hexagonal molybdenum monophosphide
functional: PBE
density of states within about 0.2 eV of the Fermi level: 0.413 states/eV per atom
mean Fermi velocity: 5.928 10⁵ m/s

rock-salt indium mononitride, +0.8% uniaxial deformation along [001]
functional: GFN1-xTB (tight binding)
volume: 14.4 Å³/atom
experimental value: unstrained InN (P63mc): volume 15.39 Å³/atom (diffraction)

AsSbSeTe₂ (#8)
functional: PBE+D3(BJ)
volume: 27.3 Å³/atom

PbTiCl₆ (#146)
functional: PET-OMat-S+D3(BJ) (machine-learned potential)
energy of formation: -1.68 eV/atom

α-Sn (Fd-3m), at 1.5 GPa
functional: LDA
lattice constant a: 6.400 Å
density: 6.017 g/cm³
mean distance to the nearest neighbour: 2.771 Å
experimental value: Sn (Fd-3m) at ambient pressure: a = 6.49 Å (293 K, semiconducting tin); Sn (diamond, Fd-3m) at ambient pressure: density 5.765 g/cm³ (293 K)

ZrI₄ (zirconium(IV) iodide) (#215), (001)-plane biaxial strain: +1%
functional: CHGNet 0.3.0+D3(BJ) (machine-learned potential)
energy relative to the unstrained cell: 0.335 meV/atom
mean in-plane stress, positive in tension: 0.124 GPa

CaRuO₃ (calcium ruthenium trioxide) (#221), constrained to the SrRuO₃ lattice
functional: HSE06
largest spin moment on one atom: 1.143 μB

CeB₆ (cerium hexaboride) (#221), +1% uniaxial deformation along [111]
functional: PBEsol+D3(BJ)
net moment: 0.09 μB/atom

HfZrCl₈ (#3), P = 8 GPa
functional: MACE-MPA-0+D3(BJ) (machine-learned potential)
volume: 21.6 Å³/atom

Nb₃W₃Co₆Cu (#8)
functional: PBEsol
energy of formation: -0.10 eV/atom

Li2PdAl (F-43m)
functional: PBE
remark: without LO-TO splitting
top optical phonon: 423 cm-1

HgZnS2 (P3m1), at 1 GPa
functional: PBEsol
change in volume: -1.468 %

TiSiO₄ (titanium orthosilicate) (#9)
functional: PBEsol
volume: 20.6 Å³/atom

AgPO3 (R-3c)
functional: r2SCAN
remark: doubtful
density of states within about 0.2 eV of the Fermi level: 0.159 states/eV per atom

ZnIn₂Se₄ (zinc indium selenide) (#39), biaxially strained by +2.4% in the (001) plane, cell otherwise fixed
functional: SCAN
hole mass (harmonic mean over directions): 0.366 m_e

wurtzite beryllium monoxide (#186), -3% uniaxial deformation along [0001]
functional: PBEsol
volume: 6.8 Å³/atom
experimental value: unstrained BeO (P63mc): volume 6.90 Å³/atom (diffraction)